Formula	Symmetry	System	Theory	Result	observed
NaGe3P3	Pmc2_1	-	DFT (r2SCAN)	energy of formation -0.22 eV per atom	-
Li2BaSnTe4	I-42m	-	an optimally tuned hybrid (PBE-based)	tuned share of exact exchange at short range 34.2 %; spread of the Wannier function that it's tuned on 3.46 Å²	-
(21-34)-oriented Pb2TeSe surface	R-3m	-	DFT (r2SCAN)	surface energy 0.27 J/m²	-
SrSbO2Cl	Cmcm	-	r²SCAN+rVV10	density-of-states mass of the electrons 1.29 mₑ; density-of-states mass of the holes 6.31 mₑ; electrons' least distance to the next band, among the states near their edge 0.81 eV; electron mass in the lightest direction 0.55 mₑ; electron mass in the heaviest direction 1.26 mₑ; distance from the electrons' edge to the other spin's 0.00 eV	-
Cu2ZnSiSe2S2	Pc	elements: metals	DFT (r2SCAN)	energy of the cheapest swap of two unlike atoms 0.22 eV	-
kyawthuite (bismuth antimonate)	C2/c	neutral V_{O}	r²SCAN with the RPA's correction	energy of a vacancy of O with the RPA's correction 3.62 eV	-
(110)-oriented GaCo5Ti2B2 surface	P4/mbm	-	RPBE	adsorption energy of H by RPBE -0.39 eV; adsorption energy of N by RPBE -1.47 eV; adsorption energy of H less that of N by RPBE 1.07 eV	-
Zn3Fe13	Amm2	-	DFT (r2SCAN)	net moment 2.13 μB per atom	-
Ti4InN2	Cmcm	-	DFT (r2SCAN)	density 5.99 g/cm³; energy above competing phases 120 meV/atom; cohesive energy 5.58 eV/atom; states at Fermi level 0.46 per eV per atom	-
pyrochlore La2Hf2O7	Fd-3m	-	r²SCAN+rVV10	surface energy of the lowest termination of (001) 1.769 J/m²	-
(51-1)-oriented InAu8Ag2 surface	C2/m	slab: large	BEEF-vdW, on RPBE's structures	adsorption energy of COOH by BEEF-vdW 0.01 eV; adsorption energy of HCOO by BEEF-vdW -0.57 eV; adsorption energy of COOH less that of HCOO by BEEF-vdW 0.58 eV	-
Ca4NCl5	C2/m	gap: HSE06, wavelength: 589, thickness: 500	r²SCAN with independent particles and HSE06's gap	spread of the onset of absorption between polarisations 0.15 eV; absorption coefficient at 589 nm 0.00 per μm; limiting solar efficiency of a film 500 nm thick 0.1 %; electronic permittivity by independent particles 3.31; Abbe number 25.2	-
Al2ScB6	P6/mmm	-	r²SCAN+rVV10	shear modulus 112 GPa; Young's modulus 283 GPa	-
Bi4GeTe7	P-3m1	-	hybrid DFT (HSE06)	calculated least direct gap 0.96 eV; calculated band gap with spin-orbit coupling 0.00 eV	band gap 0.17 eV (layered, alternating Bi2Te3 quintuple and GeBi2Te4 septuple layers, PbBi4Te7 type, single crystal, 23 K, ARPES), band gap 0.22 eV (0 K)
Be15Ge16AsP32	P-4	-	DFT (r2SCAN)	net moment 0.00 μB per atom	-
Ti2Nb2C3	R-3m	-	DFT (r2SCAN)	energy of formation -0.73 eV per atom	-
LiNbO3-type lithium tantalate	-	-	the study of doping limits (r²SCAN, against HSE06's band edges)	n-type doping limit below the conduction-band bottom 0.33 eV; p-type doping limit above the valence-band top 2.07 eV	-
Pt2NiNaO6	C2/m	-	DFT (r2SCAN)	volume 13.2 Å³ per atom	-
Ti3AlN4	Pm-3m	neutral V_{N}, N-rich limit	DFT (r2SCAN)	defect formation energy 2.63 eV	-
WScB3	Cmcm	-	DFT (r2SCAN)	net moment 0.00 μB per atom	-
silicon monoselenide	I4_1/amd	-	hybrid DFT (HSE06)	energy of formation -0.33 eV per atom	-
MgAs2O6	P-31m	-	hybrid DFT (HSE06)	calculated band gap 5.29 eV	-
NaCu15Ga16Te16S16	P1	-	r²SCANh	volume 22.9 Å³ per atom	-
TiP2	Pnma	-	DFT (r2SCAN)	net moment 0.00 μB per atom	-
Al2Te4O11	P1	-	r²SCAN+D4	density 4.46 g/cm³; energy above competing phases 111 meV/atom	-
In5Pd3Ba2	Ibam	N_{i}	DFT (r2SCAN)	binding energy of one added N atom -0.71 eV; volume that one added N atom takes up 13.4 Å³; change of the cell's net moment with one N atom added 0.00 μB	-
(010)-oriented PtY4Se3 surface	Cmcm	-	r²SCAN+rVV10	surface energy 0.59 J/m²	-
chalcopyrite ZnGeP2	I-42d	-	hybrid DFT (HSE06)	net moment 0.00 μB per atom	-
NaBiTe2	R-3m	-	DFT (r2SCAN)	net moment 0.00 μB per atom	-
InBa2	Pnma	-	DFT (r2SCAN)	energy of formation -0.43 eV per atom	-
HfCeO4	C2/c	-	DFT (r2SCAN)	calculated band gap 2.14 eV	-
(10-12)-oriented CdPtMg surface	P6_3/mmc	-	DFT (r2SCAN)	surface energy 1.06 J/m²	-